Computed values

GGA-PBEsol gives MgTaRuIr (F-43m, no. 216) a volume of 15.0 A^3/atom.
PET-OMAD-S (machine-learned potential) predicts that Mg2BeZn2Te5 (I-4m2) (-0.8% uniaxial strain along [110]) has a volume of 28.7 A^3/atom.
GGA-PBEsol predicts that MnIr3Al2 (P-3m1) (at 15 GPa) has a volume of 12.7 A^3/atom.
r²SCAN+rVV10 gives FeCo3Ge (Cmcm) (at 6 GPa) a volume of 11.0 A^3/atom.
HSE06+D3 gives C22F14 (P21/c) (-1% biaxial strain in the (010) plane) a volume of 11.2 A^3/atom. Measurements on unstrained C22F14 (P21/c) find a volume of 11.07 Å³/atom (173 K, diffraction).
GGA-PBEsol predicts that Ti7Fe4Co2 (C2/m, no. 12) (under 6 GPa) has a volume of 12.7 A^3/atom.
MEAM (force field) predicts that Fe2CoMn3 (P2/m, no. 10) (-1.5% (010) biaxial strain) has a volume of 11.7 A^3/atom.
GGA-PBEsol gives KAlSe2 (C2/c) a volume of 29.3 A^3/atom.
r²SCAN predicts that Hf4TiVN4 (Cm, no. 8) has a volume of 12.7 A^3/atom.
GGA-PBEsol predicts that HfVO4 (I41md, no. 109) (+0.5% [100] uniaxial strain) has a volume of 11.0 A^3/atom.
PET-OMat-S (machine-learned potential) predicts that Ti5TaRu6 (Cmmm, no. 65) (-3% (100) biaxial strain) has a volume of 14.3 A^3/atom.
GGA-PBEsol gives Fe13CoIr2 (P4/mmm, no. 123) a volume of 11.6 A^3/atom.
GGA-PBEsol gives SnSiC4N8 (P-43m, no. 215) a volume of 24.4 A^3/atom.
r²SCAN gives Ta2Ni5Pd5 (Pmmm, no. 47) (-2% [010] uniaxial strain) a volume of 13.4 A^3/atom.
r²SCAN gives CaGe2O5 (P-1, no. 2) a volume of 11.4 A^3/atom. Experimentally, it has a volume of 11.35 Å³/atom (diffraction).
MACE-MPA-0 (machine-learned potential) gives NbTa3C2 (C2/m) (+1.5% biaxial strain in the (001) plane) a volume of 14.1 A^3/atom.
r²SCAN gives CoS (P63/mmc, no. 194) a volume of 14.6 A^3/atom.
r²SCAN predicts that Ti4AgAl5 (P4/mmm) has a volume of 16.1 A^3/atom.
GGA-PBEsol gives Ga2Al3AsSb4 (Cm, no. 8) (-1% [010] uniaxial strain) a volume of 27.6 A^3/atom.
rVV10 predicts that Ge2Sn2Se3Te (Amm2, no. 38) has a volume of 27.7 A^3/atom.
SCAN+rVV10 predicts that Cr5B3 (I4/mcm, no. 140) (-1.5% (001) biaxial strain) has a volume of 8.7 A^3/atom. Experimentally, unstrained Cr5B3 (I4/mcm) has a volume of 9.91 Å³/atom (diffraction).
EAM (force field) predicts that Pd3Pt2Ni3 (R3m, no. 160) has a volume of 13.4 A^3/atom.
GGA-PBEsol gives Hf2Fe2Ir4CoNi3Ga4 (Fmm2) a volume of 13.4 A^3/atom.
MACE-MPA-0 (machine-learned potential) gives Ca3ZnTaNbO9 (P3m1, no. 156) a volume of 13.2 A^3/atom.
SevenNet-0 (machine-learned potential) predicts that rock-salt NiO (-0.8% (001) biaxial strain) (remark: not the ground state) has a volume of 9.3 A^3/atom. Experimentally, unstrained NiO (Fm-3m) has a volume of 9.08 Å³/atom (diffraction).
r²SCAN gives LaBiAl2O6 (P-3m1, no. 164) a volume of 13.2 A^3/atom.
MACE-MPA-0 (machine-learned potential) predicts that Sn2Ge2SSe3 (I4/mmm, no. 139) (under 2 GPa) has a volume of 23.8 A^3/atom.
r²SCAN+D3(BJ) gives ordered Zn0.25Hg0.75P2 (C2/m, no. 12) (-0.75% (100) biaxial strain) a volume of 19.8 A^3/atom.
rev-vdW-DF2 predicts that ordered Mo0.75W0.25Te2 (Imm2, no. 44) (-1.6% [100] uniaxial strain) has a volume of 25.1 A^3/atom.
GGA-PBEsol predicts that La3CoO (Pm-3m) has a volume of 23.3 A^3/atom.
MACE-MPA-0 (machine-learned potential) gives B1 YN (-0.75% [001] uniaxial strain) a volume of 14.8 A^3/atom. Measurements on unstrained YN (Fm-3m) find a volume of 14.65 Å³/atom (diffraction).
r²SCAN gives LiBi2NbO6 (P21/c, no. 14) a volume of 12.8 A^3/atom.